HSE06 hybrid DFT run on tetragonal TlInTe2 (I4/mcm) finished: mean atomic volume = 34.0 Å^3/atom; vs experiment: volume = 32.38 Å³/atom (diffraction)
r2SCAN meta-GGA run on Ba1 K1 O6 Po1 Sc1 (P4/nmm) finished: mean atomic volume = 14.2 Å^3/atom
r2SCAN meta-GGA run on Ca1 Na2 O4 (I-42d) finished: mean atomic volume = 13.4 Å^3/atom
r²SCAN+rVV10 run on K3 Na1 Te6 Zr2 (C2/m) finished: mean atomic volume = 33.3 Å^3/atom
HSE06 hybrid DFT run on Ca1 F4 O4 S1 Zr1 (I-4) finished: mean atomic volume = 12.8 Å^3/atom
r2SCAN meta-GGA run on MgBe19S20 (Cc) finished: mean atomic volume = 15.6 Å^3/atom
r²SCAN+rVV10 run on C1 S1 Se1 Ta2 (P321) finished: mean atomic volume = 17.0 Å^3/atom
r²SCAN+rVV10 run on F8 Ni1 Ti1 (P2_12_12), ISPIN = 1 finished: mean atomic volume = 11.4 Å^3/atom
HSE06 hybrid DFT run on Mg15 O18 V2 (P-31m) finished: mean atomic volume = 9.5 Å^3/atom
HSE06+D3 run on Mg3RuI8 (P2/m) finished: mean atomic volume = 30.7 Å^3/atom
r²SCAN+rVV10 run on B6 Ca1 O18 Sr6 Zr1 (R-3) finished: mean atomic volume = 12.5 Å^3/atom
r²SCAN+rVV10 run on Al1 Ga1 In2 Te4 (I-42m) finished: mean atomic volume = 30.2 Å^3/atom